Q: What does rev-vdW-DF2 give for AlIn2N3 in C2/m, #12?
A: The formation energy per atom is 0.00 eV/atom.

In the lab, WSe2 (P63/mmc) at ambient pressure shows a highest zone-centre phonon of 310 cm⁻¹ (resonant Raman scattering).
Task: estimate the PBE+D3(BJ) result for 2H-tungsten diselenide in P63/mmc, #194 (1.5 GPa) (remark: without LO-TO splitting).
Answer: ω_max(Γ) 309 cm⁻¹

Q: What does r²SCAN give for Cr3Co4CuO12 in Im-3, #204?
A: The theoretical gap between occupied and unoccupied bands at the sampled k-points (may overestimate the band gap, reported as 0 below 0.1 eV) is 0.00 eV.

Q: What does DFT-LDA give for AgAl2Au in Cmmm, #65?
A: The lowest zone-centre optic mode frequency (negative when imaginary) is -93.83 cm⁻¹.